Task: estimate the DFT (PBEsol) result for Sr4CuCoN4 (space group C2/m) (-0.5% isotropic strain within the (001) plane) (remark: doubtful).
Answer: ⟨σ∥⟩ (tension positive) -0.773 GPa

Q: What does MACE-MPA-0 (machine-learned potential) give for InSn (space group Pm-3m)?
A: The second-order elastic constant C11 is 38.92 GPa, the second-order elastic constant C12 is 42.20 GPa and the second-order elastic constant C44 is 11.04 GPa.

Task: estimate the DFT (PBEsol) result for NaLaRu2O6 (space group P4/mmm) (cell parameters taken from NaLaSn2O6).
Answer: net magnetization 0.3 μ_B/atom

Task: estimate the r2SCAN+rVV10 result for Sn3N4 (space group I-43d).
Answer: calculated VBM–CBM gap 0.6 eV
In the lab, Sn3N4 (γ, spinel, Fd-3m) shows a band gap of 1.6 eV (direct, approximate).

Q: What does PET-OMat-S (machine-learned potential) give for InGa3Se4 (space group P3m1) (remark: doubtful: it includes the strain energy of another functional's geometry)?
A: The E_f is -0.5 eV per atom.

Q: What does GW (G0W0 from PBE) give for w-BN (+1% axial strain in the [0001] direction)?
A: The calculated minimum direct energy gap is 10.25 eV.
Measurements on BN (hexagonal layered, P63/mmc) find a smallest direct gap of 6.36 eV (film, 300 K, photocurrent excitation spectroscopy).

Task: estimate the r2SCAN meta-GGA result for PbPd2O3 (space group Cmmm) (P = 8 GPa).
Answer: V/N 13 A^3/atom

Q: What does rSCAN give for Al2AsSb (space group P-4m2)?
A: The electron effective mass is 0.18 mₑ.

Task: estimate the r2SCAN meta-GGA result for alpha-MgSO4 (-0.75% axial strain in the [010] direction).
Answer: a 5.179 Å, unit cell dimension b 7.816 Å, lattice constant c 6.435 Å, ρ_calc 3.069 g/cc, mean nearest-neighbour distance 1.557 Å and shortest center-to-vertex distance in the Mg coordination polyhedron 1.997 Å
When MgSO4 (Cmcm) is measured, a = 5.175, b = 7.876, c = 6.495 Å (300 K, diffraction, on the paper's own axes). When unstrained MgSO4 (Cmcm) is measured, the density is 2.93 g/cm³.

Q: What does DFT (PBEsol) give for LiTl3Ga3Bi (space group P4mm)?
A: The a is 4.879 Å, the lattice constant c is 7.870 Å, the ρ_calc is 9.204 g/cc, the mean nearest-neighbour distance is 2.944 Å, the shortest center-to-vertex distance in the Bi coordination polyhedron is 3.020 Å and the longest Bi–neighbour distance in the first coordination sphere is 3.671 Å.

Task: estimate the PBE+U result for CdCoCr4O8 (space group F-43m).
Answer: net magnetization 0.6 μ_B/atom

Task: estimate the MACE-MPA-0 (machine-learned potential) result for CoNiCu4 (space group R-3m).
Answer: E_f 0.6 eV per atom